Simulation summary

CoLa₂C₂ (I4/mmm) by PBEsol+DMFT -> largest persistent d-electron local moment in the paramagnet 0.967 Bohr magnetons, maximum equal-time d-shell moment 1.637 Bohr magnetons, m*/m_band 2.337
Mn₄NiAl₅ (P4/mmm) by PBEsol -> net spin moment 0.9 μ_B/atom; vs experimental value: Ni0.2Mn0.8Al (alloy, Pm-3m): saturation moment per atom = 0.62 μB (4 K, vibrating sample magnetometry)
Sn₂Ge₅Te₇ (R3̄m) by PET-OMAD-S (machine-learned potential) -> B_0 49 GPa
Ta (tantalum metal) (Fm3̄m) by rMS-RPBEl -> density of states within about 0.2 eV of the Fermi energy 1.190 states/eV per atom, average band velocity magnitude at E_F 5.764 10⁵ m/s, energy relative to the Cccm phase 152.4 meV/atom
BaAl2Ti2O8 (P-3) by HSE06 (remark: doubtful) -> conduction-band effective mass 4.10 m_0
CO2-III (Cmce) by mTASK -> hole conductivity effective mass (directional harmonic mean) 3.698 m_0
HfRhCoGa (F4̄3m) by AM05 -> computed electronic band gap 0.0 eV
RuCo₂Ni (Cm) by PET-OMat-S (machine-learned potential) -> lowest optical phonon frequency at Γ (imaginary shown as negative) 125.2 cm⁻¹
MgCoSn (P4/nmm) by HSE06 (remark: doubtful) -> average volume per atom 19 Å³ per atom
Rb₂PbSe₂ (Ibam), keeping the Rb₂PbTe₂ lattice by r²SCAN -> conduction-band effective mass 1.26 m_0
Nb₂Ta₂S₅Se₃ (P3m1), at 3 GPa by rev-vdW-DF2 -> density of states within about 0.4 eV of the Fermi energy 0.486 states/eV per atom
NaVO₂ (P2/c) by r²SCAN (remark: doubtful: it includes the strain energy of another functional's geometry) -> E_form -2.3 eV/atom